* orthorhombic Cu₂SiS₃ in Cmc2₁, (110) slab, 5.4 Å thin film: HISS calculated smallest direct gap 2.873 eV; vs expt.: bulk Cu2SiS3 (Cc): band gap 2.56 eV (powder)
* CuHgInTe3 in Cm, (010) surface, 8.9 Å film: HSE06 calculated smallest direct gap 1.481 eV
* orthorhombic MgSi₂O₅ in Cmcm, (001) slab, 19.2 Å thin film: HSE12s calculated smallest direct gap 5.708 eV
* CdInSbSe, (112̄0) surface slab, approximately 9 Å thick, indexed in the ordered unit cell, with P on the outermost Sb sites: HISS+SOC calculated smallest direct gap 1.910 eV